Relaxed structures from a DFT study of InN (P63mc) with Sn on 1.39% of the In sites (4.5×10²⁰ cm⁻³); periodic array of neutral dopants, at the undoped r2SCAN lattice

They can include metastable forms, forms that only their symmetry keeps from distorting, and reference structures, such as a clean host or a free molecule. Many lattices were held, and may come from another functional.

A doped cell (71 In, 72 N and 1 Sn atoms), relaxed in r2SCAN on the undoped crystal's lattice:
144
Lattice="0 12.2887 0 -10.6423 6.1444 0 0 0 17.1656" pbc="T T T"
N -3.544 2.046 2.166
N 0 2.048 2.159
N -8.868 5.124 2.166
N -5.32 5.12 2.157
N -1.77 5.119 2.166
N -7.098 8.19 2.166
N -3.547 8.192 2.159
N 0 8.193 2.157
N -8.872 11.263 2.166
N -5.322 11.264 2.157
N -1.774 11.268 2.166
N -7.095 14.337 2.159
In -1.772 1.025 2.828
In -7.092 4.095 2.842
In -3.55 4.098 2.842
In 0 4.094 2.828
In -8.871 7.17 2.828
In -5.319 7.167 2.842
In -1.773 7.171 2.842
In -7.093 10.242 2.842
In -3.55 10.24 2.842
In 0 10.238 2.842
In -8.869 13.315 2.842
In -5.323 13.311 2.842
N -1.713 1.059 5.039
N 0 4.026 5.039
N -7.102 4.105 5.016
N -3.547 4.096 5.014
N -8.929 7.203 5.039
N -5.332 7.17 5.016
N -1.769 7.158 5.016
N -7.095 10.241 5.014
N -3.541 10.249 5.016
N 0 10.241 5.014
N -8.873 13.302 5.016
N -5.31 13.314 5.016
Sn 0 2.048 5.707
In -3.557 2.06 5.716
In -5.323 5.121 5.711
In -1.789 5.122 5.716
In -7.086 8.205 5.716
In -3.547 8.192 5.705
In 0 8.19 5.711
In -8.853 11.266 5.716
In -5.319 11.266 5.711
In -1.768 11.251 5.716
In -7.095 14.337 5.705
In -8.875 17.395 5.716
N 0 2.048 7.801
N -3.545 2.05 7.877
N -8.871 5.122 7.877
N -5.322 5.121 7.877
N -1.774 5.117 7.877
N -7.098 8.194 7.877
N -3.547 8.192 7.873
N 0 8.192 7.877
N -8.869 11.262 7.877
N -5.321 11.265 7.877
N -1.771 11.266 7.877
N -7.095 14.337 7.873
In -7.093 4.094 8.574
In -3.551 4.098 8.579
In 0 4.111 8.572
In -8.855 7.161 8.572
In -5.319 7.168 8.574
In -1.775 7.171 8.574
In -7.091 10.243 8.579
In -3.549 10.238 8.574
In 0 10.236 8.579
In -8.868 13.315 8.574
In -5.324 13.312 8.574
In -1.787 13.305 8.572
N -1.767 1.028 10.73
N -7.096 4.097 10.74
N -3.547 4.096 10.742
N 0 4.088 10.73
N -8.875 7.172 10.73
N -5.323 7.169 10.74
N -1.773 7.167 10.74
N -7.095 10.24 10.742
N -3.546 10.242 10.74
N 0 10.241 10.742
N -8.869 13.311 10.74
N -5.32 13.313 10.74
In -3.547 2.048 11.434
In 0 2.048 11.445
In -8.869 5.121 11.434
In -5.322 5.121 11.436
In -1.773 5.12 11.434
In -7.096 8.192 11.434
In -3.547 8.192 11.434
In 0 8.192 11.436
In -8.869 11.264 11.434
In -5.321 11.265 11.436
In -1.773 11.265 11.434
In -7.095 14.337 11.434
N -3.546 2.047 13.602
N 0 2.048 13.609
N -8.869 5.122 13.602
N -5.321 5.12 13.604
N -1.772 5.119 13.602
N -7.097 8.192 13.602
N -3.547 8.192 13.603
N 0 8.193 13.604
N -8.87 11.263 13.602
N -5.321 11.264 13.604
N -1.773 11.267 13.602
N -7.095 14.337 13.603
In -7.095 4.096 14.293
In -3.547 4.096 14.294
In 0 4.098 14.297
In -8.867 7.168 14.297
In -5.321 7.169 14.293
In -1.774 7.168 14.293
In -7.095 10.24 14.294
In -3.547 10.241 14.293
In 0 10.241 14.294
In -8.868 13.312 14.293
In -5.321 13.313 14.293
In -1.775 13.312 14.297
N -1.775 1.024 16.469
N -7.096 4.096 16.465
N -3.547 4.096 16.467
N 0 4.097 16.469
N -8.868 7.168 16.469
N -5.322 7.169 16.465
N -1.774 7.167 16.465
N -7.096 10.24 16.467
N -3.546 10.241 16.465
N 0 10.242 16.467
N -8.868 13.312 16.465
N -5.32 13.314 16.465
In 0 2.048 17.145
In -5.322 5.121 17.149
In 0 8.192 17.149
In -5.321 11.265 17.149
In -3.549 2.048 17.153
In -8.868 5.119 17.153
In -1.774 5.121 17.153
In -7.094 8.193 17.153
In -3.547 8.192 17.15
In -8.868 11.266 17.153
In -1.774 11.264 17.153
In -7.095 14.337 17.15
